tetragonal LiTiO3 (space group P4mm) by MACE-MPA-0 (machine-learned potential) (remark: without LO-TO splitting) => highest phonon wavenumber at q = 0 (without LO–TO splitting) 582 cm⁻¹
trigonal Sc2GaN3 (space group P-3m1), same cell size and shape as Sc2AlN3 by DFT-PBE => elastic-constant Debye temperature TD 739.4 K
hexagonal Al2B2N3Sb (space group P-6m2) by rev-vdW-DF2 => atomic volume 14 Å3/atom
CaCO3 (space group R3m) by DFT-PBE => atomic volume 12 Å3/atom [experiment: CaCO3 (R-3c): volume 12.26 Å³/atom (diffraction)]
CaMgCo2Al8 (space group Cmmm), +2% biaxial strain in the (001) plane by DFT-r2SCAN (remark: doubtful: it includes the strain energy of another functional's geometry) => E_strained − E_unstrained 12.29 meV per atom
trigonal GaAl2As3 (space group P3m1) by DFT-PBE => calculated VBM–CBM gap 1.2 eV
rhombohedral ordered CdI1.5Cl0.5 (space group R-3m), -0.8% (0001) biaxial strain by PBEsol+D3(BJ) => conduction-band effective mass 0.43 mₑ
In2NP (space group P3m1) by PBE+D3 => atomic volume 21 Å3/atom